Ga(NH3)F3 (Aem2): calculated and measured properties

Volume
- calculated, r2SCAN+rVV10: 8.79 Å³/atom
- calculated, DFT-PBEsol: 8.979 Å³/atom
- calculated, HSE06+D3: 8.99 Å³/atom
- calculated, SevenNet-l3i5 (machine-learned potential): 9.505 Å³/atom
- calculated, PBEsol+D3(BJ): 8.743 Å³/atom
- calculated, PET-OMat-S+D3(BJ) (machine-learned potential): 9.218 Å³/atom
- calculated, WC: 8.953 Å³/atom
- calculated, DFT-r2SCAN: 8.945 Å³/atom
- measured: 9.14 Å³/atom (diffraction)